First-principles data

Q: What does MACE-MPA-0 (machine-learned potential) give for orthorhombic As3InO4Se2 (No. 38)?
A: The formation energy is -0.76 eV per atom.

Q: What does r²SCAN give for InNbO4 (P-4m2)?
A: The formation energy is -2.38 eV per atom.

Q: What does HSE06@PBE give for tetragonal SnZr2HfS8 (No. 82)?
A: The calculated band gap is 1.90 eV.

Q: What does PBEsol give for monoclinic In5YN6 (No. 10) (in the YSc5N6 lattice)?
A: The electron effective mass is 0.13 electron masses.

Q: What does HSEsol give for hexagonal MoMnN2 (No. 187) (P = 3 GPa)?
A: The calculated band gap is 0.00 eV.

Experimentally, unstrained Ta0.5Hf0.5C (alloy, rock salt, Fm-3m) has a density of 13.6 g/cm³ (X-ray diffraction).
Q: What does PBE give for monoclinic TaHfC2 (No. 10) (uniaxially strained by +2.4% along [100])?
A: The lattice constant a is 5.722 Å, the lattice constant b is 3.211 Å, the lattice constant c is 7.843 Å, the density is 13.26 g/cm³, the mean distance to the nearest neighbour is 2.271 Å and the shortest distance from Hf to its first shell of neighbours is 2.292 Å.

As measured, GeS (Pnma) has a volume of 20.54 Å³/atom (diffraction).
Q: What does r²SCAN+rVV10 give for cubic germanium monosulfide (No. 225)?
A: The volume is 19.4 Å³ per atom.

Q: What does PBE give for rhombohedral Al2FeBiO6 (No. 146) (remark: not the ground state)?
A: The volume is 10.5 Å³ per atom.

Q: What does PBE give for orthorhombic Al7PtTi4 (No. 47)?
A: The formation energy is -0.53 eV per atom.

Task: estimate the PBEsol result for TaNbO5 (Pmc21) (-1.5% uniaxial strain along [100]).
Answer: lattice constant a 3.728 Å, lattice constant b 7.339 Å, lattice constant c 6.222 Å, density 6.903 g/cm³, mean distance to the nearest neighbour 1.931 Å and shortest distance from O to its first shell of neighbours 1.896 Å

Task: estimate the PBE result for CoNiO2 (R-3m) (+2.4% biaxial strain in the (11-20) plane, other dimensions held) (remark: doubtful).
Answer: energy relative to the unstrained cell 13.63 meV/atom

Task: estimate the LDA result for monoclinic MnCdSe2 (No. 6) (+1% isotropic strain within the (100) plane).
Answer: electron effective mass 0.14 electron masses

Task: estimate the PBEsol result for monoclinic InSc6N7 (No. 12).
Answer: lowest optical phonon at the zone centre (negative if imaginary) 122.6 cm⁻¹

As measured, Na2S (cubic, Fm-3m) has a density of 1.856 g/cm³ (287 K).
Task: estimate the PBEsol result for hexagonal sodium sulfide (No. 194).
Answer: density 2.163 g/cm³, mean distance to the nearest neighbour 2.823 Å, lattice constant a 4.630 Å, lattice constant c 6.455 Å and shortest distance from Na to another atom 2.673 Å

Q: What does PBEsol give for tetragonal CoCu2SiTe4 (No. 121) (remark: not the ground state)?
A: The magnetic moment is 0.31 μB per atom.

Task: estimate the optB88-vdW result for trigonal TiTeSe (No. 156).
Answer: density of states within about 0.2 eV of the Fermi level 0.361 states/eV per atom and mean Fermi velocity 3.088 10⁵ m/s

Q: What does PBE give for W3MoO12 (Pmm2) (-3% biaxial strain in the (001) plane)?
A: The calculated band gap is 0.30 eV.

Task: estimate the MACE-MPA-0 (machine-learned potential) result for rhombohedral GaInO3 (No. 148) (+0.8% isotropic strain within the (0001) plane).
Answer: energy relative to the unstrained cell 1.577 meV/atom and mean in-plane stress, positive in tension 2.714 GPa

Q: What does r²SCAN+rVV10 give for orthorhombic Zn2MgO3 (No. 36) (remark: doubtful: it includes the strain energy of another functional's geometry)?
A: The formation energy is -2.12 eV per atom.

In experiments on Fe2Zr (Fd-3m), the saturation moment per atom is 1.04 μB (cubic Laves, polycrystal, 4.2 K, saturation magnetization).
Q: What does PBE give for C15 Fe2Zr (No. 227)?
A: The magnetic moment is 0.98 μB per atom.

Q: What does MACE-MPA-0 (machine-learned potential) give for Mo3W5N8 (C2/m) (-1.2% uniaxial strain along [001])?
A: The energy relative to the unstrained cell is 4.020 meV/atom and the uniaxial stress, positive in tension is -10.84 GPa.

Task: estimate the PBE result for Ni4AgAuSn2 (P4/mmm) (+1.5% biaxial strain in the (001) plane).
Answer: strain normal to the (001) plane -2.585 %

Q: What does PBE+D3(BJ) give for orthorhombic AlB5N4P2 (No. 38)?
A: The calculated smallest direct gap is 0.792 eV.

Task: estimate the PET-OMat-S (machine-learned potential) result for monoclinic Al3InN4 (No. 6) (+4.5% isotropic strain within the (001) plane).
Answer: volume 12.6 Å³ per atom

Task: estimate the PBEsol result for orthorhombic Pt8Mn5Fe3 (No. 38) (remark: not the ground state).
Answer: volume 14.0 Å³ per atom

Task: estimate the LDA result for trigonal MoReS2Se2 (No. 156).
Answer: density of states within about 0.2 eV of the Fermi level 0.478 states/eV per atom

Task: estimate the PBE result for monoclinic titanium orthosilicate (No. 5) (remark: doubtful: it includes the strain energy of another functional's geometry).
Answer: formation energy -2.84 eV per atom

Q: What does PBEsol give for Pt3In2 (P63/mmc) (-1.5% uniaxial strain along [0001])?
A: The energy relative to the unstrained cell is 2.741 meV/atom and the uniaxial stress, positive in tension is -3.189 GPa.

Q: What does r²SCAN give for monoclinic Zn2CdMgO4 (No. 8) (remark: doubtful: it includes the strain energy of another functional's geometry)?
A: The formation energy is -1.83 eV per atom.

Q: What does r²SCAN+rVV10 give for tetragonal sodium octafluoroprotactinate(V) (No. 139) (under uniaxial strain of +2.4% in the [001] direction, other dimensions fixed)?
A: The energy relative to the unstrained cell is 2.391 meV/atom and the uniaxial stress, positive in tension is 2.399 GPa.

Task: estimate the LDA result for orthorhombic WCdSr2O6 (No. 59) (remark: doubtful: it includes the strain energy of another functional's geometry).
Answer: formation energy -2.78 eV per atom

Task: estimate the r²SCAN result for tetragonal Al5P4As (No. 82).
Answer: volume 21.0 Å³ per atom